{"formula": "Nb6Cr2Sn", "sg": "Imm2, No. 44", "xc": "PBEsol", "volume [Å³ per atom]": 16}
{"formula": "Ti2Ru", "sg": "Cmcm", "xc": "r²SCAN", "volume [Å³ per atom]": 15}
{"formula": "TaMnPt6", "sg": "P4/mmm, No. 123", "xc": "r²SCAN", "volume [Å³ per atom]": 15}
{"formula": "rock-salt PuSe", "experimental value": "volume 24.05 Å³/atom (diffraction)", "xc": "MACE-MPA-0 (machine-learned potential)", "volume [Å³ per atom]": 25}